Calculated properties

Crystal & Symmetry & Case & Functional & Remark & Result & measured \\
\hline
LaCeNiO4 (lanthanum cerium nickel oxide) & I4mm & +3% biaxial strain in the (001) plane & PET-OMat-S (machine-learned potential) & doubtful: it relaxed to a cell whose proportions differ from the given one's by over 8% & elastic strain energy 14.24 meV atom⁻¹; ⟨σ∥⟩ (tension positive) 5.424 GPa & - \\
Hf6O (hafnium oxide) & P-31c & +2% biaxial strain in the (0001) plane & r2SCAN & - & cell parameter a 5.661 Å; lattice constant c 10.07 Å; calculated density 12.91 g/cm³; ⟨dNN⟩ 2.278 Å; minimum first-shell coordination distance d_min of O 2.278 Å; longest O–neighbour distance in the first coordination sphere 2.278 Å & - \\
ordered CaSe0.25Te0.75 & P-4m2 & - & HSE06@PBE & - & calculated band-gap energy 3.27 eV & - \\
Sn3STe2 & I4/mmm & - & r2SCAN & - & V/N 29.8 Å3/atom & - \\
BiRuO3 & R3m & - & LDA+U & - & net magnetization 0.00 μB/atom & - \\
SnGeSi2O8 & Immm & - & HSE06@PBE & - & calculated band-gap energy 4.41 eV & - \\
LiMnPO4 & Pnma & -3% uniaxial strain along [001] & PET-OMat-S (machine-learned potential) & not the ground state & elastic strain energy 4.283 meV atom⁻¹; σ (uniaxial, tension positive) -4.147 GPa & - \\
GeSi2N4 & P21/m & +0.8% biaxial strain in the (001) plane & PET-OMAD-S+D3(BJ) (machine-learned potential) & - & V/N 11.0 Å3/atom & - \\
Ba2RuSnO6 (barium ruthenium tin oxide) & P4/mmm & -2% uniaxial strain along [100] & revTPSS & - & net magnetization 0.21 μB/atom & - \\
CuAl intermetallic & P4/mmm & - & PET-OMat-S (machine-learned potential) & doubtful: it relaxed to a cell whose proportions differ from the given one's by over 8% & bulk modulus B 111 GPa & - \\
Li2MnN2 (lithium manganese nitride) & P-3m1 & - & PET-OMat-S (machine-learned potential) & - & V/N 8.5 Å3/atom & - \\
willemite-II Si3N4 & I-43d & -4.5% biaxial strain in the (110) plane & PET-OMAD-S+D3(BJ) (machine-learned potential) & - & elastic strain energy 71.11 meV atom⁻¹; ⟨σ∥⟩ (tension positive) -28.60 GPa & - \\
FeSi-type CoSi & - & +1.6% biaxial strain in the (111) plane & B3LYP & doubtful: the step to a band edge, which was taken from another method's bands, may not hold here & calculated band-gap energy 0.58 eV & - \\
TiPtSi (titanium platinum silicide) & Pnma & -2.4% biaxial strain in the (100) plane & PBE & - & V/N 14.6 Å3/atom & - \\
LiCoVF6 (lithium cobalt vanadium fluoride) & P321 & - & PBE+U & - & formation energy per atom -2.94 eV/atom & - \\
Cs2Sn2Cl3I3 & P-4m2 & - & PBE & - & V/N 43.6 Å3/atom & - \\
MoReSn2S8 (molybdenum rhenium tin sulfide) & P3m1 & - & LDA & - & DOS within ~0.4 eV of EF 0.255 states/eV per atom & - \\
BiSb3S6 & R3m & - & PBE+D3 & - & directionally averaged hole effective mass (harmonic mean) 0.275 m₀; GH 22.33 GPa; VRH-averaged elastic modulus E 54.65 GPa; C11 94.79 GPa; C12 26.44 GPa & - \\
Al & - & at 6 GPa & PBEsol & - & DOS within ~0.2 eV of EF 0.362 states/eV per atom; Fermi-surface average of vF 14.83 10⁵ m/s & - \\
GaNO4 & I-4 & - & PBEsol & - & bulk modulus B 55 GPa & - \\
MgO & - & sheet & rVV10 & - & calculated lowest direct band-gap energy E_dir 3.381 eV & - \\
K3ZnH5 (potassium zinc hydride) & I4/mcm & -1.5% biaxial strain in the (001) plane & PBEsol & - & V/N 16.1 Å3/atom & unstrained K3ZnH5 (I4/mcm): volume 17.83 Å³/atom (diffraction) \\
HfSi4C3Ge2 & R3m & - & r2SCAN+rVV10 & - & formation energy per atom 0.04 eV/atom & - \\
AlLuO3 (aluminum lutetium oxide) & P3m1 & - & GW (G0W0 from PBE) & doubtful: the result may have an error that comes from the set-up or the analysis & calculated lowest direct band-gap energy E_dir 2.180 eV & - \\